According to r2SCAN+U, Mn2Cr3O10 (No. 136) (remark: the magnetic order is undecided) has a largest atomic moment of 2.57 μB, a magnetisation of 0.00 T, a size of the spin polarisation at Fermi level of 0.00 % and a lead of parallel spins over the best other order of -1.6 meV per magnetic atom.

According to r2SCAN, Ba6Si (Cmcm) (remark: the magnetic order is undecided) has a largest atomic moment of 0.05 μB, a magnetisation of 0.01 T and a size of the spin polarisation at Fermi level of 37 %.

At the r2SCAN+U level, Zn3VO5 (No. 4) (remark: the magnetic order is undecided) shows a largest atomic moment of 0.75 μB, a magnetisation of 0.10 T and a lead of parallel spins over the best other order of 0.0 meV per magnetic atom.

At the r2SCAN+rVV10 level, CrVTe4 (No. 11) shows a largest atomic moment of 3.25 μB, a magnetisation of 0.00 T and a lead of parallel spins over the best other order of -41 meV per magnetic atom.

At the r2SCAN+U level, Be4Al5V3O16 (P21/m) shows a largest atomic moment of 1.55 μB, a magnetisation of 0.00 T and a lead of parallel spins over the best other order of -2 meV per magnetic atom.

At the r2SCAN+rVV10 level, CrNbS2 (Pc) shows a largest atomic moment of 3.55 μB, a magnetisation of 0.00 T and a lead of parallel spins over the best other order of -270 meV per magnetic atom.

At the r2SCAN level, Ru3O4 (No. 14) shows a largest atomic moment of 0.74 μB, a magnetisation of 0.00 T, a size of the spin polarisation at Fermi level of 0.00 % and a lead of parallel spins over the best other order of -24 meV per magnetic atom.

According to r2SCAN, Ti4In3B2 (No. 187) has a largest atomic moment of 0.78 μB, a magnetisation of 0.00 T, a size of the spin polarisation at Fermi level of 0.00 % and a lead of parallel spins over the best other order of -34 meV per magnetic atom.

At the r2SCAN+U+rVV10 level, Cs2FeAuCl6 (No. 139) shows a largest atomic moment of 3.91 μB, a magnetisation of 0.00 T and a lead of parallel spins over the best other order of -117 meV per magnetic atom.

At the r2SCAN level, orthorhombic perovskite ScCrO3 shows a largest atomic moment of 2.32 μB, a magnetisation of 0.00 T and a lead of parallel spins over the best other order of -22 meV per magnetic atom. Measurements on ScCrO3 (Pnma) find an ordered moment of 2.7 μB (for Cr, 1.5 K, neutron powder diffraction).

According to r2SCAN, Co6PdPt (No. 123) has a largest atomic moment of 2.11 μB, a magnetisation of 1.48 T and a size of the spin polarisation at Fermi level of 63 %.

According to r2SCAN, CrTi2V2S6 (No. 148) has a largest atomic moment of 3.05 μB, a magnetisation of 0.38 T, a size of the spin polarisation at Fermi level of 100 % and a lead of parallel spins over the best other order of -85 meV per magnetic atom.

At the r2SCAN+U level, Fe2OsO6 (No. 60) shows a largest atomic moment of 3.90 μB, a magnetisation of 0.00 T, a size of the spin polarisation at Fermi level of 0.00 % and a lead of parallel spins over the best other order of -49 meV per magnetic atom.

At the r2SCAN+rVV10 level, CuInO(AsO4) (No. 62) shows a largest atomic moment of 0.66 μB, a magnetisation of 0.00 T and a lead of parallel spins over the best other order of -7 meV per magnetic atom.

According to r2SCAN+U, Zn3Mn5O8 (No. 217) has a largest atomic moment of 4.02 μB, a magnetisation of 0.00 T and a lead of parallel spins over the best other order of -121 meV per magnetic atom.

At the r2SCAN+U+rVV10 level, CuFeO(OH)2F (No. 1) (remark: the magnetic order is undecided) shows a largest atomic moment of 3.92 μB, a magnetisation of 0.00 T and a lead of parallel spins over the best other order of -75 meV per magnetic atom.

At the r2SCAN level, SrRuO(O2)2 (No. 124) shows a largest atomic moment of 0.78 μB, a magnetisation of 0.00 T and a lead of parallel spins over the best other order of -135 meV per magnetic atom.

At the r2SCAN level, SrMn3HfN5 (No. 160) shows a largest atomic moment of 3.59 μB, a magnetisation of 0.00 T, a size of the spin polarisation at Fermi level of 0.00 % and a lead of parallel spins over the best other order of -80 meV per magnetic atom.

According to r2SCAN+U, YNiO(BO3) (No. 62) (remark: the magnetic order is undecided) has a largest atomic moment of 1.69 μB, a magnetisation of 0.00 T and a lead of parallel spins over the best other order of 0.0 meV per magnetic atom.

At the r2SCAN+U level, CsFe3Ti3F22 (No. 1) (remark: the magnetic order is undecided) shows a largest atomic moment of 4.11 μB, a magnetisation of 0.10 T and a lead of parallel spins over the best other order of -52 meV per magnetic atom.

According to r2SCAN+U, La2MgNiO5 (No. 11) has a largest atomic moment of 1.67 μB and a lead of parallel spins over the best other order of -74 meV per magnetic atom.

According to r2SCAN+rVV10, Fe2PdS4 (No. 87) has a largest atomic moment of 3.16 μB, a magnetisation of 0.00 T and a lead of parallel spins over the best other order of -498 meV per magnetic atom.

At the r2SCAN level, Fe7Al8 (No. 20) shows a largest atomic moment of 2.71 μB, a magnetisation of 0.93 T, a size of the spin polarisation at Fermi level of 46 % and a lead of parallel spins over the best other order of 49 meV per magnetic atom.

At the r2SCAN+U level, Zn7Fe2O10 (No. 160) shows a largest atomic moment of 4.06 μB, a magnetisation of 0.00 T and a lead of parallel spins over the best other order of -135 meV per magnetic atom.

At the r2SCAN+rVV10 level, Cu3VS3 (No. 3) shows a largest atomic moment of 2.11 μB, a magnetisation of 0.00 T, a size of the spin polarisation at Fermi level of 23 % and a lead of parallel spins over the best other order of -56 meV per magnetic atom.

According to HSE06, CoF3 (No. 15) has a largest atomic moment of 3.17 μB, a magnetisation of 0.00 T and a lead of parallel spins over the best other order of -138 meV per magnetic atom. Measurements on CoF3 (rhombohedral VF3 type, R-3c) find an ordered moment of 4.4 μB (for Co, neutron diffraction).

At the r2SCAN level, Co2Sn2Ge (Fmmm) shows a largest atomic moment of 0.55 μB, a magnetisation of 0.00 T, a size of the spin polarisation at Fermi level of 0.00 % and a lead of parallel spins over the best other order of -14 meV per magnetic atom.

At the r2SCAN+U level, In2VO5 (No. 33) (remark: the magnetic order is undecided) shows a largest atomic moment of 0.75 μB, a magnetisation of 0.12 T and a lead of parallel spins over the best other order of 1 meV per magnetic atom.

At the r2SCAN level, LiCa6Ni5N6 (No. 47) shows a largest atomic moment of 0.68 μB, a magnetisation of 0.00 T, a size of the spin polarisation at Fermi level of 0.00 % and a lead of parallel spins over the best other order of -19 meV per magnetic atom.

According to r2SCAN, LaFeSi (No. 187) has a largest atomic moment of 2.78 μB, a magnetisation of 0.00 T, a size of the spin polarisation at Fermi level of 0.00 % and a lead of parallel spins over the best other order of -44 meV per magnetic atom.

According to r2SCAN, Ba4CuN3 (No. 2) has a largest atomic moment of 0.21 μB, a magnetisation of 0.00 T and a lead of parallel spins over the best other order of -78 meV per magnetic atom.

At the r2SCAN+U level, CuMnBO3 (No. 1) shows a largest atomic moment of 4.03 μB, a magnetisation of 0.00 T and a lead of parallel spins over the best other order of -28 meV per magnetic atom.